[WC] wurtzite ZnTe in P63mc: calculated band gap Eg = 0.97 eV [measured: ZnTe (P63mc): band gap 2.3 eV (nanostructure, micro-photoluminescence of single nanowires at room temperature)]
[HSE06] monoclinic zirconium tetrachloride in P2/c, no. 13: calculated band gap Eg = 4.79 eV
[HSE03] ScAlN2 in P3m1, on the lattice of InAlN2: calculated band gap Eg = 4.08 eV
[PBE0@PBE] GaAlO3 in Cm, -2.4% biaxial strain in the (100) plane, other dimensions held: calculated band gap Eg = 6.25 eV [measured: GaAlO3 (alloy, R-3c): band gap 6.45 eV (film, XPS energy-loss onset)]
[PBE] wurtzite boron nitride, +3% uniaxial strain along [0001], other dimensions held: calculated band gap Eg = 5.32 eV [measured: unstrained BN (phase not stated): band gap 6.4 eV (300 K, indirect)]
[r²SCAN] tetragonal SnHf2Sr3O9 in P4/mmm, no. 123, at 7.5 GPa: calculated band gap Eg = 4.28 eV
[LDA] cubic barium titanate, -3% uniaxial strain along [111]: calculated band gap Eg = 1.61 eV [measured: unstrained BaTiO3 (Pm-3m): band gap 3.41 eV (thermal gap from high-temperature equilibrium conductivity (above 600 C), conductivity minimum vs PO2)]
[r2SCAN0] orthorhombic TiHf2O6 in Immm, no. 71, at 4 GPa: calculated band gap Eg = 4.36 eV
[HSE06] trigonal HfSSe in P3m1, no. 156: calculated band gap Eg = 1.24 eV
[LDA] rhombohedral TiMg in R-3m, no. 166, on the lattice of MgHf: calculated band gap Eg = 0.00 eV
[r²SCAN] trigonal SnPdNiIn in P3m1, no. 156: calculated band gap Eg = 0.00 eV
[GW (G₀W₀@PBE)] orthorhombic indium phosphate in Cmmm, no. 65: calculated band gap Eg = 2.84 eV [measured: InPO4 (Cmcm): band gap 3.8 eV]
[PBEsol] orthorhombic Ti2NbHf2C5 in Imm2, no. 44, +2% biaxial strain in the (001) plane, other dimensions held: calculated band gap Eg = 0.00 eV
[GLLB-SC] rhombohedral MgPbS2 in R3m, no. 160: calculated band gap Eg = 2.69 eV
[PBEsol] monoclinic SnGeTe2 in Cm, no. 8: calculated band gap Eg = 0.18 eV
[PBEsol] rhombohedral sodium bismuth sulfide in R-3m, no. 166, +2% uniaxial strain along [11-20]: calculated band gap Eg = 1.26 eV [measured: NaBiS2 (alloy, Fm-3m): band gap 1.4 eV (nanostructure, optical absorption)]
[AM05] orthorhombic TiCu in Cmcm, no. 63: calculated band gap Eg = 0.00 eV
[PBEsol] tetragonal La4310 in I4/mmm, no. 139, +1.6% biaxial strain in the (001) plane: calculated band gap Eg = 0.00 eV
[PBE] tetragonal Ni2NF in P-4m2, no. 115: calculated band gap Eg = 0.00 eV
[r²SCAN] monoclinic SiGe5N8 in Pm, no. 6, +1.6% biaxial strain in the (001) plane: calculated band gap Eg = 2.79 eV
[PBEsol] tetragonal SnZrPb2O6 in I4/m, no. 87, at 8 GPa: calculated band gap Eg = 2.20 eV
[HSE06] cubic lead hafnate: calculated band gap Eg = 3.55 eV [measured: PbHfO3 (perovskite, Pbam): band gap 3.4 eV (optical measurement)]
[HSE06@PBE] GaAl5N6 in P31m, -1% biaxial strain in the (11-20) plane: calculated band gap Eg = 5.04 eV
[LDA] CsCl-type rubidium fluoride: calculated band gap Eg = 5.54 eV [measured: RbF (Fm-3m): band gap 10.3 eV]